First-principles data

BaAl$_{2}$Se$_{4}$ [I4/m, no. 87] was studied in r2SCAN+rVV10 shifted to the HSE06 gap, where its zero-frequency electronic refractive index equals 2.28, its electronic dielectric constant equals 5.21, its n at 589 nm equals 2.38, its long-wavelength birefringence equals 0.054, its optical anisotropy Δn (589 nm) equals 0.065 and its Abbe coefficient equals 17.
SrTaF6 [R-3m] was studied in r2SCAN shifted to the HSE06 gap, where its zero-frequency electronic refractive index equals 1.40, its electronic dielectric constant equals 1.95, its n at 589 nm equals 1.42, its long-wavelength birefringence equals 0.001, its optical anisotropy Δn (589 nm) equals 0.012 and its E$_{onset}$ (direct absorption, α = 1/μm) equals 2.39 eV.
Within r2SCAN shifted to the HSE06 gap+SOC, Ca4Bi2O [I4/mmm] is found to have a zero-frequency electronic refractive index of 2.97, an electronic dielectric constant of 8.80, a n at 589 nm of 3.48, a long-wavelength birefringence of 0.143, an optical anisotropy Δn (589 nm) of 0.135 and an E$_{onset}$ (direct absorption, α = 1/μm) of 1.25 eV.
Within r2SCAN shifted to the HSE06 gap, LaAgOTe [P4/nmm, no. 129] is found to have a zero-frequency electronic refractive index of 2.72, an electronic dielectric constant of 7.39, a n at 589 nm of 2.99, a long-wavelength birefringence of 0.059, an optical anisotropy Δn (589 nm) of 0.047 and an E$_{onset}$ (direct absorption, α = 1/μm) of 2.46 eV.
Within r2SCAN+rVV10 shifted to the HSE06 gap, WS$_{2}$ [P$\bar{6}$m2, no. 187] is found to have a zero-frequency electronic refractive index of 3.13, an electronic dielectric constant of 9.80, a n at 589 nm of 3.62, a long-wavelength birefringence of 0.733, an optical anisotropy Δn (589 nm) of 1.242 and an E$_{onset}$ (direct absorption, α = 1/μm) of 2.31 eV. In the lab, WS2 (3R, R3m) shows an electronic permittivity of 19 (in the basal plane, 298 K, derived from reflectance at 0.83 um). In the lab, WS2 (P63/mmc) shows a size of the birefringence of 1.31 (roughly, optically negative, for light of 1,550 nm, by spectroscopic ellipsometry, on exfoliated multilayer flakes). In the lab, WS2 (layered, uniaxial, P63/mmc) shows a refractive index of 2.44 (at 1550 nm, along c, spectroscopic ellipsometry).
Within r2SCAN+rVV10 shifted to the HSE06 gap, SmYS$_{2}$Br$_{2}$ [Pmm2, no. 25] is found to have a zero-frequency electronic refractive index of 2.12, an electronic dielectric constant of 4.49, a n at 589 nm of 2.21, a long-wavelength birefringence of 0.115, an optical anisotropy Δn (589 nm) of 0.153 and an Abbe coefficient of 17.
Zr(NH$_{2}$)$_{2}$F$_{2}$ [C2/m, no. 12] was studied in r2SCAN+rVV10 shifted to the HSE06 gap, where its zero-frequency electronic refractive index equals 1.71, its electronic dielectric constant equals 2.93, its n at 589 nm equals 1.74, its long-wavelength birefringence equals 0.174, its optical anisotropy Δn (589 nm) equals 0.216 and its Abbe coefficient equals 29.
RbVF3 [Pm-3m] was studied in r2SCAN+U shifted to the HSE06 gap, where its zero-frequency electronic refractive index equals 1.54, its electronic dielectric constant equals 2.38, its n at 589 nm equals 1.55, its Abbe coefficient equals 70, its E$_{onset}$ (direct absorption, α = 1/μm) equals 5.76 eV and its calculated energy difference ΔE (absorption onset minus band gap) equals 1.61 eV.
Within r2SCAN+rVV10 shifted to the HSE06 gap, Li$_{2}$CaGeCl$_{6}$ [C2/c, no. 15] is found to have a zero-frequency electronic refractive index of 1.80, an electronic dielectric constant of 3.23, a n at 589 nm of 1.84, a long-wavelength birefringence of 0.046, an optical anisotropy Δn (589 nm) of 0.054 and an Abbe coefficient of 27.
Within r2SCAN+rVV10 shifted to the HSE06 gap, Cs$_{2}$CuVSe$_{4}$ [Fddd, no. 70] is found to have a zero-frequency electronic refractive index of 2.33, an electronic dielectric constant of 5.44, a n at 589 nm of 2.68, a long-wavelength birefringence of 0.258, an optical anisotropy Δn (589 nm) of 0.418 and an E$_{onset}$ (direct absorption, α = 1/μm) of 2.35 eV.
Within r2SCAN shifted to the HSE06 gap+SOC, YPaGe$_{2}$O$_{8}$ [I$\bar{4}$m2, no. 119] is found to have a zero-frequency electronic refractive index of 1.92, an electronic dielectric constant of 3.68, a n at 589 nm of 1.96, a long-wavelength birefringence of 0.080, an optical anisotropy Δn (589 nm) of 0.086 and an Abbe coefficient of 34.
Rb$_{2}$BePo$_{2}$ [Ibam, no. 72] was studied in r2SCAN shifted to the HSE06 gap+SOC, where its zero-frequency electronic refractive index equals 2.36, its electronic dielectric constant equals 5.57, its n at 589 nm equals 2.67, its long-wavelength birefringence equals 0.150, its optical anisotropy Δn (589 nm) equals 0.172 and its E$_{onset}$ (direct absorption, α = 1/μm) equals 1.85 eV.
Within r2SCAN shifted to the HSE06 gap, Ho$_{3}$GaO$_{6}$ [Cmc2$_{1}$, no. 36] is found to have a zero-frequency electronic refractive index of 1.91, an electronic dielectric constant of 3.65, a n at 589 nm of 1.94, a long-wavelength birefringence of 0.032, an optical anisotropy Δn (589 nm) of 0.034 and an Abbe coefficient of 48.
Within r2SCAN+rVV10 shifted to the HSE06 gap, RbAgTiCl$_{6}$ [P312, no. 149] is found to have a zero-frequency electronic refractive index of 1.87, an electronic dielectric constant of 3.50, a n at 589 nm of 2.03, a long-wavelength birefringence of 0.101, an optical anisotropy Δn (589 nm) of 0.223 and an E$_{onset}$ (direct absorption, α = 1/μm) of 2.53 eV.
PbCd(BO$_{3}$)$_{2}$ [R$\bar{3}$, no. 148] was studied in r2SCAN shifted to the HSE06 gap, where its zero-frequency electronic refractive index equals 1.96, its electronic dielectric constant equals 3.83, its n at 589 nm equals 2.02, its long-wavelength birefringence equals 0.138, its optical anisotropy Δn (589 nm) equals 0.165 and its Abbe coefficient equals 20.
Within r2SCAN+rVV10 shifted to the HSE06 gap, C$_{18}$H$_{14}$Te [C2/c, no. 15] is found to have a zero-frequency electronic refractive index of 1.93, an electronic dielectric constant of 3.71, a n at 589 nm of 2.01, a long-wavelength birefringence of 0.191, an optical anisotropy Δn (589 nm) of 0.241 and an Abbe coefficient of 14.
Ca2CuCoN2 [Pmmm] was studied in r2SCAN shifted to the HSE06 gap, where its zero-frequency electronic refractive index equals 3.23, its electronic dielectric constant equals 10.4, its n at 589 nm equals 2.89, its long-wavelength birefringence equals 0.520, its optical anisotropy Δn (589 nm) equals 1.523 and its E$_{onset}$ (direct absorption, α = 1/μm) equals 1.26 eV.
Within r2SCAN shifted to the HSE06 gap, KNbSi2O7 [P4bm] is found to have a zero-frequency electronic refractive index of 1.72, an electronic dielectric constant of 2.95, a n at 589 nm of 1.74, a long-wavelength birefringence of 0.053, an optical anisotropy Δn (589 nm) of 0.056 and an Abbe coefficient of 37.
Within r2SCAN+rVV10 shifted to the HSE06 gap, Sc$_{2}$Se$_{3}$ [P2$_{1}$/m, no. 11] is found to have a zero-frequency electronic refractive index of 2.79, an electronic dielectric constant of 7.79, a n at 589 nm of 3.24, a long-wavelength birefringence of 0.159, an optical anisotropy Δn (589 nm) of 0.291 and an E$_{onset}$ (direct absorption, α = 1/μm) of 2.12 eV.
Within r2SCAN+U shifted to the HSE06 gap, Ba$_{3}$Fe$_{3}$NbSi$_{2}$O$_{14}$ [P321, no. 150] is found to have a zero-frequency electronic refractive index of 1.89, an electronic dielectric constant of 3.58, a n at 589 nm of 1.94, a long-wavelength birefringence of 0.060, an optical anisotropy Δn (589 nm) of 0.070 and an Abbe coefficient of 26.
Tb$_{2}$GeB$_{2}$O$_{8}$ [Pbcn, no. 60] was studied in r2SCAN shifted to the HSE06 gap, where its zero-frequency electronic refractive index equals 1.83, its electronic dielectric constant equals 3.34, its n at 589 nm equals 1.85, its long-wavelength birefringence equals 0.038, its optical anisotropy Δn (589 nm) equals 0.039 and its Abbe coefficient equals 65.
Within r2SCAN shifted to the HSE06 gap, TlV$_{2}$SbO$_{8}$ [Pnma, no. 62] is found to have a zero-frequency electronic refractive index of 2.05, an electronic dielectric constant of 4.18, a n at 589 nm of 2.11, a long-wavelength birefringence of 0.066, an optical anisotropy Δn (589 nm) of 0.071 and an Abbe coefficient of 22.
Within r2SCAN+rVV10 shifted to the HSE06 gap, Ba$_{2}$Sb$_{2}$Se$_{5}$ [P2$_{1}$, no. 4] is found to have a zero-frequency electronic refractive index of 3.00, an electronic dielectric constant of 8.97, a n at 589 nm of 3.39, a long-wavelength birefringence of 0.107, an optical anisotropy Δn (589 nm) of 1.030 and an E$_{onset}$ (direct absorption, α = 1/μm) of 1.69 eV.
Within r2SCAN+rVV10 shifted to the HSE06 gap, CsRb2Cu3As2 [R-3m] is found to have a zero-frequency electronic refractive index of 2.60, an electronic dielectric constant of 6.75, a n at 589 nm of 3.21, a long-wavelength birefringence of 0.106, an optical anisotropy Δn (589 nm) of 0.414 and an E$_{onset}$ (direct absorption, α = 1/μm) of 2.06 eV.
LuCmSe3 [Cmcm] was studied in r2SCAN+rVV10 shifted to the HSE06 gap, where its zero-frequency electronic refractive index equals 2.82, its electronic dielectric constant equals 7.94, its n at 589 nm equals 3.28, its long-wavelength birefringence equals 0.104, its optical anisotropy Δn (589 nm) equals 0.421 and its E$_{onset}$ (direct absorption, α = 1/μm) equals 2.10 eV.
Within r2SCAN+rVV10 shifted to the HSE06 gap, C$_{16}$H$_{12}$CdN$_{10}$S$_{2}$ [P$\bar{1}$, no. 2] is found to have a zero-frequency electronic refractive index of 1.81, an electronic dielectric constant of 3.28, a n at 589 nm of 1.86, a long-wavelength birefringence of 0.368, an optical anisotropy Δn (589 nm) of 0.406 and an Abbe coefficient of 25.
Within r2SCAN+rVV10 shifted to the HSE06 gap, LiSrPuBr$_{6}$ [P$\bar{3}$1c, no. 163] is found to have a zero-frequency electronic refractive index of 1.75, an electronic dielectric constant of 3.05, a n at 589 nm of 1.77, a long-wavelength birefringence of 0.021, an optical anisotropy Δn (589 nm) of 0.022 and an Abbe coefficient of 43.
Within r2SCAN shifted to the HSE06 gap, wollastonite (CaSiO3) [P-1] is found to have a zero-frequency electronic refractive index of 1.62, an electronic dielectric constant of 2.63, a n at 589 nm of 1.63, a long-wavelength birefringence of 0.011, an optical anisotropy Δn (589 nm) of 0.012 and an Abbe coefficient of 69. Experiment gives CaSiO3 (P-1) a refractive index of 1.632 (wollastonite, at 589 nm, single listed value) and a size of the birefringence of 0.014 (wollastonite, single crystal, at 589 nm).
Within r2SCAN+rVV10 shifted to the HSE06 gap, CsRb$_{2}$LiBr$_{4}$ [Cmcm, no. 63] is found to have a zero-frequency electronic refractive index of 1.62, an electronic dielectric constant of 2.62, a n at 589 nm of 1.64, a long-wavelength birefringence of 0.004, an optical anisotropy Δn (589 nm) of 0.004 and an Abbe coefficient of 38.
YAgTe$_{2}$ [R$\bar{3}$m, no. 166] was studied in r2SCAN+rVV10 shifted to the HSE06 gap, where its zero-frequency electronic refractive index equals 2.55, its electronic dielectric constant equals 6.49, its n at 589 nm equals 2.87, its long-wavelength birefringence equals 0.210, its optical anisotropy Δn (589 nm) equals 0.214 and its E$_{onset}$ (direct absorption, α = 1/μm) equals 2.74 eV.
Within r2SCAN shifted to the HSE06 gap, SrCaPdO3 [Imm2] is found to have a zero-frequency electronic refractive index of 2.17, an electronic dielectric constant of 4.73, a n at 589 nm of 2.28, a long-wavelength birefringence of 0.226, an optical anisotropy Δn (589 nm) of 0.304 and an E$_{onset}$ (direct absorption, α = 1/μm) of 2.95 eV.
Within r2SCAN shifted to the HSE06 gap, NaAg$_{3}$F$_{4}$ [Pmmn, no. 59] is found to have a zero-frequency electronic refractive index of 1.70, an electronic dielectric constant of 2.90, a n at 589 nm of 1.76, a long-wavelength birefringence of 0.043, an optical anisotropy Δn (589 nm) of 0.057 and an E$_{onset}$ (direct absorption, α = 1/μm) of 2.89 eV.